{"compound": "rock-salt ScS", "method": "isotropic Eliashberg theory in PBEsol", "superconducting temperature by isotropic Eliashberg theory [K]": 6.0, "experiment": "superconducting temperature = 4.8 K (by specific heat, on a polycrystal)"}